DFT results

Li3Tl2Br5 (space group C2/m, #12), neutral bromine vacancy (site 1 of 3), calculated in a cell of 30 atoms | r²SCAN+rVV10 | calculated widest gap in the density of states around E_F 2.469 eV | calculated gap between the highest occupied and lowest unoccupied levels 0.290 eV
Hf2Sn3S10 (space group P-3m1, #164), neutral sulfur vacancy (site 5 of 5), calculated in a cell of 45 atoms | r²SCAN+D3(BJ) | mean outward relaxation of the nearest neighbours around the defect 0.049 Å | largest displacement of a host atom 0.659 Å
HfTi3Ir2Al16 (space group I4mm, #107) | DFT (r2SCAN) | formation energy per atom -0.53 eV/atom
V4Cr2Mn3 (space group P-3m1, #164), (11-20) surface, thickness t = 8.0 Å | DFT (PBEsol) | workfunction 4.85 eV
FeBi2 (space group I4/mcm), Cd substituting for Bi, 1 in 16 | PBEsol+DMFT | largest long-lived d-shell local moment in the paramagnetic state 2.092 μB | maximum equal-time d-shell moment 2.454 μB
PdCrO4 (space group I41md, #109), (100) surface, thickness t = 9.5 Å | optB88-vdW | density of states N(E) averaged over approximately E_F ± 0.2 eV 0.426 states/eV per atom | spin polarization near the Fermi level 40.90 % | largest atomic spin magnetic moment 1.696 μB
LiCdInTe2Se (space group P1, #1) | DFT (r2SCAN) | bulk elastic modulus 31 GPa
In4Se3S (space group P1) | r²SCAN+D4 (remark: doubtful: it includes the strain energy of another functional's geometry) | formation energy per atom -0.67 eV/atom
Ba5O4 (space group I4/m) | OFR2 | density of states N(E) averaged over approximately E_F ± 0.2 eV 0.347 states/eV per atom
InBiS (space group C2/m, #12), ultrathin sheet, thickness of 3 layers | optB88-vdW | electron affinity (EA) 4.14 eV
TaMo (space group P4mm), (110) surface, 9.0 Å film | DFT (r2SCAN) | E_surf 2.88 J m⁻²
MgMnTeO6 (space group P312, #149) | EV93 (remark: not the ground state) | calculated widest gap in the density of states around E_F 1.664 eV | calculated gap between the highest occupied and lowest unoccupied levels 1.664 eV
SrHOI (space group P63mc, #186), neutral native iodine interstitial, calculated in a cell of 32 atoms | r²SCAN+rVV10 | calculated widest gap in the density of states around E_F 3.308 eV | calculated gap between the highest occupied and lowest unoccupied levels 0.641 eV
Ag3Cu3P2S8 (space group P1, #1), cobalt-for-copper substitution (site 2 of 3), site fraction 1/6 | evGW@r²SCAN | calculated widest gap in the density of states around E_F 0.974 eV | calculated gap between the highest occupied and lowest unoccupied levels 0.974 eV; vs observed: undoped Ag1.5Cu1.5PS4 (alloy, Pmn21): band gap 2.37 eV (diffuse reflectance)
Cu2ZnBr4 (space group I-42m, #121), (101) surface, thickness t = 14.9 Å | DFT (PBEsol) | E_surf 0.11 J m⁻²
Ta4WC5 (space group C2/m), (100) surface, 13.5 Å film | MACE-MPA-0 (machine-learned potential) | E_surf 2.85 J m⁻²